Computed values

| Crystal | Symmetry | System | Theory | Remark | ω_max(Γ) [1/cm] | observed |
|---|---|---|---|---|---|---|
| TiPtSi (titanium platinum silicide) | F4̄3m | - | MACE-MPA-0 (machine-learned potential) | without LO-TO splitting | 280 | - |
| L12 Ni₃Ge | Pm3̄m | at p = 2 GPa | GGA-PBEsol | without LO-TO splitting | 303 | - |
| AgCu₃Al intermetallic | R3m | - | EAM (force field) | without LO-TO splitting | 273 | - |
| alpha-NiS | - | ε_biax = -1% in the (0001) plane | MACE-MPA-0 (machine-learned potential) | without LO-TO splitting | 267 | unstrained NiS (R3m): highest zone-centre phonon 370 cm⁻¹ (Raman) |
| Al₂PBi | R3̄m | keeping the Al₂PSb lattice | GGA-PBEsol | without LO-TO splitting | 304 | - |
| Cd₃Se₂Te | P3m1 | ε_biax = +1% in the (0001) plane | MACE-MPA-0+D3(BJ) (machine-learned potential) | without LO-TO splitting | 182 | - |
| ordered AlIn₀.₅Ga₀.₅O₃ | P6̄m2 | - | MACE-MPA-0 (machine-learned potential) | without LO-TO splitting | 829 | - |
| Sn3PtS8 | R-3m | -0.8% biaxial strain in the (0001) plane | GGA-PBEsol | without LO-TO splitting | 337 | - |
| Rb₂Mg₂SbBi | P4mm | -2% strain applied along the [001] axis | GGA-PBE | without LO-TO splitting | 243 | - |
| Cs2SnI6 | Fm-3m | -2% uniaxial strain along [001] | r²SCAN | without LO-TO splitting | 161 | - |
| MgScS₂I | I4̄m2 | - | GGA-PBEsol | without LO-TO splitting | 377 | - |
| L12 TaCo₃ | - | - | EAM (force field) | without LO-TO splitting | 285 | - |
| ZrAlMo₄N₆ (zirconium aluminum molybdenum nitride) | P3̄m1 | - | SevenNet-0 (machine-learned potential) | without LO-TO splitting | 782 | - |
| CuPt-ordered GaP₀.₅As₀.₅ | R3m | +3% strain applied along the [0001] axis | GGA-PBE | without LO-TO splitting | 320 | - |
| ordered Si₀.₅Ge₀.₅ | R3̄m | ε_biax = -1.5% in the (112̄0) plane | LDA | without LO-TO splitting | 496 | Si0.5Ge0.5 (diamond-type random alloy, Fd-3m): highest zone-centre phonon 490 cm⁻¹ (film, 300 K, Raman scattering) |
| Pd₃Cu₃Sn₂ intermetallic | Pmm2 | - | MACE-MPA-0 (machine-learned potential) | without LO-TO splitting | 192 | - |